r2SCANh run on AgNa4Cl5 (Immm) finished: calculated bandgap energy = 4.08 eV
LDA run on Se₄SnZn₃ (I4̄2m) finished: calculated bandgap energy = 0.63 eV
HSE06 run on CaMn₂O₅ (Pmmn), uniaxially strained by +3% along [001], zero transverse strain finished: calculated bandgap energy = 1.91 eV
PBEsol run on Ga₄GePb₄S₁₂ (P4̄2₁c), +3.6% biaxial strain in (001), no Poisson relaxation finished: calculated bandgap energy = 2.29 eV; vs measured: unstrained Ga4GePb4S12 (P-421c): band gap = 2.35 eV (optical spectrum)